First-principles data

VNbO5 (Pnma), point defect Al(V), 1 out of 4 / AM05 (remark: doubtful: the moment doesn't fit the electron count, so bands are partly filled on this k-mesh) / total spin moment per cell: 1.074 μB / maximum spin magnetic moment on a single atom: 0.166 μB
ordered V3W0.5Mo0.5 (Amm2), point defect Va(Mo)×, 32-site supercell / r²SCAN+SOC / DOS near EF (about ±0.4 eV): 1.285 states/eV per atom
HgZn3S3Se (R3m) / r²SCAN / computed largest energy gap near the Fermi level: 1.177 eV / computed electronic gap between occupied and empty levels: 1.177 eV
trigonal lithium metaniobate, point defect Pd(Li), 1 out of 14 / sX-LDA (remark: doubtful) / computed largest energy gap near the Fermi level: 2.112 eV; vs experiment: LiNbO3 (R3c): optical gap = 3.95 eV (taking the gap as indirect, at an unstated temperature, by optical absorption, on a near-stoichiometric single crystal)
Ni5Ge2 (Cccm), point defect Vac(Ge)×, 28-atom simulation cell, Ni-rich chemical potentials / MACE-MPA-0 (machine-learned potential) / defect formation enthalpy ΔHf: 1.5 eV
Co6Mn5Si (Immm) / MACE-MPA-0 (machine-learned potential) (remark: without LO-TO splitting) / highest phonon wavenumber at q = 0 (without LO–TO splitting): 318 cm⁻¹
Sn4SbP2 (R-3m), (10-11) surface, 10.5 Å film / DFT-LDA / electron work function: 4.7 eV
Fe3W2P (P63/mmc), point defect Vac(P)×, relative to the pure elements, supercell of 36 atoms / PET-OMat-S (machine-learned potential) / defect formation enthalpy ΔHf: 3.2 eV
Y2CaO4 (Fd-3m) / r²SCAN / formation energy: -3.6 eV per atom
ZrSn2S4Se2 (C2/m), sheet, 1 layer / BEEF-vdW / electron affinity (EA): 5.8 eV
MoYO3 (Pnma), (100) surface, 8.8 Å thick film / r²SCAN (remark: not the ground state) / surface energy: 1.5 J/m²
GaCoMn (I4mm), (110) surface, 4.2 Å thick film / GGA-PBEsol / average nearest-neighbor distance ⟨dNN⟩: 2.381 Å / slab thickness between the outermost nuclei: 2.574 Å / min. internuclear distance: 2.330 Å
NbRhCo2 (P4/mmm) / HSE / DOS near EF (about ±0.4 eV): 0.420 states/eV per atom
Cd2MgSeTe2 (C2) / GGA-PBEsol / computed largest energy gap near the Fermi level: 0.388 eV / computed electronic gap between occupied and empty levels: 0.388 eV
HCrO2 (Cc), point defect Vac(Cr)×, 32-site supercell / r²SCAN / average outward breathing displacement of the defect's nearest neighbours: 0.063 Å / maximum displacement of a host atom from its unrelaxed position: 1.345 Å
MgTe (magnesium telluride) (P42/mnm), (100) surface, 15.5 Å thick film / WC / electron affinity (EA): 3.7 eV
CdSe (cadmium(II) selenide) (R3m), point defect Vac(Cd)× (site 3 of 3), 24-site supercell / r²SCAN (remark: doubtful: the moment doesn't fit the electron count, so bands are partly filled on this k-mesh) / computed largest energy gap near the Fermi level: 1.059 eV / computed electronic gap between occupied and empty levels: 0.000 eV; vs experiment: undoped CdSe (hexagonal): band gap = 1.75 eV (direct, A valence band)
Ga6PAs5 (Cm) / r²SCAN / min. internuclear distance: 2.376 Å
ZrNbRuC (P-6m2), (11-20) surface, 7.8 Å film / r²SCAN+SOC / DOS near EF (about ±0.2 eV): 0.498 states/eV per atom
Ru6ZrSc5 (C2/m) / SOGGA / DOS near EF (about ±0.4 eV): 0.872 states/eV per atom
ZnBeSe2 (Pmc21), (010) surface, 19.8 Å thick film / HSE / electron affinity (EA): 2.8 eV
Co7Ti4Ge6 (Im-3m), point defect Vac(Co)× (4-fold site), 34-site supercell / MS1 (remark: doubtful: the average over energy may be far from the value at the Fermi level itself, and can even change the other way) / DOS near EF (about ±0.4 eV): 0.621 states/eV per atom
ScY2Ga2InN6 (Amm2) / PET-OMat-S (machine-learned potential) / formation energy: -0.8 eV per atom
Ga7Ca2Ge (P-4m2), point defect Vac(Ga)× (site 3 of 5), 30-site supercell / HSE03 / DOS near EF (about ±0.4 eV): 0.265 states/eV per atom
MgY2N (P63/mmc), Co substituting for Mg, 1 in 8 / r²SCAN / length of lattice vector a: 3.486 Å / lattice constant c: 16.52 Å / ⟨dNN⟩ (dopant site, 12-fold coordination): 3.437 Å / volume change per atom: -2.148 %
Ni3Co3Fe4 (Pm), point defect Vac(Ni)× (next to 4 Co, 6 Fe and 2 Ni), 40-site supercell / GGA-PBEsol (remark: doubtful) / DOS near EF (about ±0.4 eV): 1.198 states/eV per atom / spin polarization P close to the Fermi level: -8.90 % / total spin moment per cell: 40.88 μB / maximum spin magnetic moment on a single atom: 2.269 μB
La2NSeF (C2/m), (110) surface, 15.1 Å thick film / GGA-PBEsol / VBM depth below vacuum: 4.4 eV
ordered CdS0.6Se0.4 (Imm2), point defect O(i)×, 30-site supercell / DFT-LDA / computed largest energy gap near the Fermi level: 0.299 eV / computed electronic gap between occupied and empty levels: 0.299 eV
TiZrSi (I4/mmm), (001) surface, 14.7 Å thick film / DFT-LDA (remark: doubtful: it includes the strain energy of another functional's geometry) / surface energy: 2.0 J/m²
AlIrZrMg (F-43m), (110) surface, 9.0 Å thick film / vdW-DF3-opt1 / electron work function: 3.8 eV
VHf2N3 (P-3m1), (10-10) surface, 10.8 Å thick film / r²SCAN (remark: doubtful) / surface energy: 2.5 J/m²
Rh3Mg2Si (Cmmm), point defect Vac(Mg)× (next to 4 Mg, 8 Rh and 2 Si), 36-site supercell / r²SCAN / average outward breathing displacement of the defect's nearest neighbours: -0.026 Å / maximum displacement of a host atom from its unrelaxed position: 0.067 Å